ordered Hf0.5Zr0.5OS (P21) was studied in G₀W₀@r²SCAN, where its smallest direct quasiparticle gap from G0W0 on top of r2SCAN equals 4.66 eV and its difference between the direct and fundamental band gaps (G0W0 from r2SCAN) equals 0.72 eV. Within HSEsol, CsInSnCl6 (P21/c) is found to have a calculated bandgap energy of 4.5 eV. Within r²SCAN+U, manganese(III) arsenate (Cmmm) is found to have a maximum local magnetic moment of 3.27 μB, a saturation magnetization of 0.00 T and a ferromagnetic stabilization energy relative to the lowest competing magnetic order of -61 meV per magnetic atom. CaCdB2O5 (P1) was studied in r²SCANh, where its average volume per atom equals 12 Å³/atom. Cu3PtTe2I3 (P-3m1) was studied in HSE06, where its calculated bandgap energy equals 0.5 eV. Within r²SCAN+U+rVV10, MnAl2O4 spinel (Fd-3m) is found to have a magnetic moment per atom of 0.0 μB/atom. Within r²SCAN, Y3FeAl3Ge2 (P-62m) is found to have a magnetic moment per atom of 0.0 μB/atom. Within r²SCAN+rVV10, GaCr2VO6 (R3) is found to have an average volume per atom of 10 Å³/atom. EuYAl2O6 (Pmc21) was studied in r²SCAN, where its maximum local magnetic moment equals 5.97 μB, its saturation magnetization equals 0.68 T and its ferromagnetic stabilization energy relative to the lowest competing magnetic order equals 0.0 meV per magnetic atom. mercury(II) orthoborate (C2/m) was studied in PBEsol, where its E_f equals -1.2 eV atom⁻¹. RaVN2F4 (I-4m2) was studied in r²SCAN+U, where its magnetic moment per atom equals 0.0 μB/atom. CsPbBi (Pc) was studied in r²SCAN, where its magnetic moment per atom equals 0.0 μB/atom. As measured, CuWO4 (P-1) has an ordered moment of 0.67 μB (triclinic cuproscheelite, for Cu). triclinic copper tungstate (P-1) was studied in PBEsol, where its maximum local magnetic moment equals 0.55 μB, its saturation magnetization equals 0.00 T and its ferromagnetic stabilization energy relative to the lowest competing magnetic order equals -36 meV per magnetic atom. Within r²SCAN linear response, mean field, LiCoPdF6 (R3) (transition: Curie) is found to have a Curie temperature T_C in the mean-field approximation (linear-response method) of 578 K. When KFeS2 (C2/c) is measured, the volume is 24.80 Å³/atom (diffraction). potassium dithioferrate (I-4m2) was studied in PBE, where its average volume per atom equals 23 Å³/atom. Within r²SCAN+rVV10, LiGa2BrCl6 (P1) is found to have a bulk elastic modulus of 11 GPa. Within HSE06, B2O2NH (Cc) is found to have an E_f of -1.7 eV atom⁻¹. NiRh2Sn2 (P-6m2) was studied in r²SCAN, where its average volume per atom equals 17 Å³/atom. Within r²SCAN+U, BeCo2O4 (Fd-3m) is found to have a bulk elastic modulus of 246 GPa. Within HSEsol, Li4GeSe4 (I222) is found to have a magnetic moment per atom of 0.0 μB/atom. MnAs2O6 (C2/c) was studied in r²SCAN+U, where its calculated smallest direct gap equals 1.91 eV. When LiI (Fm-3m) is measured, the volume is 27.00 Å³/atom (diffraction). hexagonal lithium iodide was studied in PBE, where its average volume per atom equals 33 Å³/atom. Ni2ZrTe2 (I-42d) was studied in PBE, where its magnetic moment per atom equals 0.0 μB/atom. Within r²SCAN, Rh4Pt4B (I4/mmm) is found to have an E_f of -0.1 eV atom⁻¹.